EAM (force field) gives dhcp Al a cell volume per atom of 17 Å³/atom. In experiments on Al (Fm-3m), the volume is 16.41 Å³/atom (diffraction).

DFT-PBEsol predicts that ZnSiP2 (R3m) has a unit cell dimension a of 3.775 Å, a unit-cell edge length c of 18.40 Å, a density of 3.409 g/cm^3, a mean nearest-neighbor separation of 2.248 Å and a minimum nearest-neighbour distance of 2.177 Å. Experiment gives ZnSiP2 (I-42d) a density of 3.35 g/cm³ (298 K, pycnometry).